PBE run on InBr, sheet finished: frequency of the lowest Γ-point optical mode (negative values denote imaginary frequencies) = 22.06 cm^-1
PW91 run on TiNi [I4/mmm] (remark: doubtful: it includes the strain energy of another functional's geometry) finished: enthalpy of formation = -0.36 eV per atom; vs experiment: TiNi (Pm-3m): formation enthalpy -62.19 kJ/mol, or -0.3223 eV/atom (solution calorimetry in liquid Al)